TiLi (P4/nmm, no. 129) was studied in HISS (remark: doubtful), where its N(E) within ~0.2 eV of EF equals 0.535 states/eV per atom and its average Fermi velocity equals 3.613 10⁵ m/s.
Within r2SCAN, Hf2ZrSe2Te4 (P3m1, no. 156) (uniaxial [11-20] strain of +1.6%, laterally clamped) is found to have a N(E) within ~0.2 eV of EF of 0.136 states/eV per atom.
Ba4Hg (I4/m) was studied in HSE06 (remark: without LO-TO splitting), where its highest optical phonon frequency at Γ equals 84 cm⁻¹.
Fe3Ni (P63/mmc, no. 194) was studied in LDA (remark: not the ground state), where its N(E) within ~0.2 eV of EF equals 1.337 states/eV per atom, its spin polarisation near the Fermi level equals -75.96 % and its largest single-site spin moment (m_max) equals 2.699 μ_B.
Within PBEsol, BaSrZnAg (F-43m, no. 216) is found to have a lowest q = 0 optical phonon frequency ν_opt (minus sign if imaginary) of 56.60 cm⁻¹, an electron-phonon interaction constant lambda of 0.479 and an electron mean free path λ (300 K) of 4.725 nm.
Within r2SCAN+D3(BJ), Ba2TiOS3 (Immm, no. 71) is found to have a theoretical band gap of 1.1 eV.
Within LDA, RbCaH2F (P4/mmm, no. 123) (+0.8% uniaxial deformation along [100]) is found to have an E_strain of 0.232 meV/atom and a uniaxial stress σ (positive in tension) of 0.584 GPa.
Within HSE06+D3(BJ), CsTaOBrCl3 (P1, no. 1) is found to have a theoretical direct band gap of 3.839 eV.
Within PBEsol, Mg4GeSe4S (Cm) is found to have a direction-averaged optical dielectric constant of 10.89 and a directionally averaged long-wavelength refractive index of 3.300.
γ-Sr2GeSe4 was studied in PBEsol, where its E_form equals -1.3 eV per atom.
Within LDA, cubic CsO4Cl is found to have a lowest q = 0 optical phonon frequency ν_opt (minus sign if imaginary) of 91.95 cm⁻¹.
Within HSE06, In3AlN3As (Pm, no. 6) is found to have a V/N of 18 Å³ per atom.
Within PBEsol, HfTi2 (P6/mmm, no. 191) is found to have a theoretical band gap of 0.0 eV.
Within PET-OMat-S (machine-learned potential), RuCo2Ag (P3m1, no. 156) is found to have a lowest q = 0 optical phonon frequency ν_opt (minus sign if imaginary) of 62.79 cm⁻¹.
Within r2SCAN, delta′-dititanium nitride (I41/amd, no. 141) (-1% (001) biaxial strain) is found to have a V/N of 12 Å³ per atom. When unstrained Ti2N (I41/amd) is measured, the volume is 12.58 Å³/atom (diffraction).
Within HSE06, AgZn2GaS4 (I-42m, no. 121) is found to have a theoretical band gap of 2.7 eV.
Within PET-OMat-S+D3(BJ) (machine-learned potential), Hf2ZrSnSe8 (P3m1, no. 156) (+3.6% [11-20]/[0001] shear strain) is found to have a lowest q = 0 optical phonon frequency ν_opt (minus sign if imaginary) of 14.46 cm⁻¹.
Within rMS-RPBEl, Ca2Au (Cmce) is found to have a N(E) within ~0.2 eV of EF of 0.761 states/eV per atom.
ScRhTe (F-43m, no. 216) was studied in HSEsol+SOC, where its theoretical direct band gap equals 0.850 eV.
Ba2ReH7 (Cm) (+1.6% biaxial strain in the (001) plane, other dimensions held) was studied in vdW-DF3-opt2, where its theoretical band gap equals 1.4 eV.
Within HSE06, Hf2ZrTiN2 (Amm2, no. 38) is found to have a theoretical band gap of 0.0 eV.
Within MACE-MPA-0 (machine-learned potential), TaMo8 (I4/mmm, no. 139) (+0.75% [001]/[100] shear strain) is found to have a lowest q = 0 optical phonon frequency ν_opt (minus sign if imaginary) of 125.8 cm⁻¹.
K2PdClBr3 (Amm2, no. 38) was studied in PBEsol, where its V/N equals 32 Å³ per atom.
Hf3PtSe8 (P-3m1, no. 164) was studied in r2SCAN+rVV10 (remark: doubtful: it includes the strain energy of another functional's geometry), where its E_form equals -1.3 eV per atom.